With SG4, we obtain for LiNbRuSi (F-43m) a bulk modulus of 195 GPa.
Calculations on Pd7Pb (Fm-3m) with PBEsol yield a bulk modulus of 181 GPa.
With vdW-DF-cx, we obtain for ordered Mg₀.₅Zn₀.₅HfPt₂ (R3̄m) (-1.2% uniaxial strain along [0001]) a density of states within about 0.2 eV of the Fermi energy of 0.482 states/eV per atom.
Calculations on In4Al2PAs5 (P3m1) with PBEsol (remark: without LO-TO splitting) yield a highest Γ-point phonon frequency of 417 cm⁻¹.
Calculations on ordered Si₁.₅Sn₀.₅C (P3m1) with r2SCAN yield a lattice parameter along the a axis of 3.474 Å, a unit-cell parameter c of 17.52 Å, a crystallographic density D_x of 4.117 g/cc, a mean distance to the closest neighbouring atom of 2.020 Å, a shortest C–neighbor distance in the first coordination shell of 1.874 Å and a distance from C to its farthest first-shell neighbor of 2.211 Å.
With PBEsol, we obtain for Rh₂USi₂ (I4/mmm) (+2.4% biaxial strain in the (110) plane) a lattice parameter along the a axis of 3.991 Å, a unit-cell parameter c of 10.25 Å, a crystallographic density D_x of 10.17 g/cc, a mean distance to the closest neighbouring atom of 2.535 Å, a shortest Si–neighbor distance in the first coordination shell of 2.413 Å and a distance from Si to its farthest first-shell neighbor of 2.414 Å. Experiment gives unstrained Rh2USi2 (I4/mmm) a = 4.01, c = 10 Å (diffraction).
With r2SCAN, we obtain for Ba₄O₃ (R3̄m) (at 4 GPa) a density of states within about 0.2 eV of the Fermi energy of 0.335 states/eV per atom.
Calculations on TiNaSe₄ (P2₁/c) (+2% biaxial strain in the (010) plane) with HSE06 yield a calculated minimum direct band gap of 1.850 eV, an elastic strain energy of 3.276 meV/atom and a mean in-plane stress σ_∥ (positive = tensile) of 1.018 GPa.
With HSE06, we obtain for α-UO₃ (P3̄m1) a calculated minimum direct band gap of 3.413 eV. In experiments on UO3 (P21), the band gap is 2.17 eV (experimental value quoted from Idriss).
With PBEsol+D3, we obtain for MgHgTe2 (Pmn21) (+1.5% uniaxial strain along [010], other dimensions held) an effective mass of electrons of 0.07 m0.
Calculations on Au6In (R-3) with TASK yield a density of states within about 0.2 eV of the Fermi energy of 0.283 states/eV per atom.
With WC, we obtain for Au₉CuAg₂ (C2/m) (remark: doubtful) a density of states within about 0.4 eV of the Fermi energy of 0.267 states/eV per atom.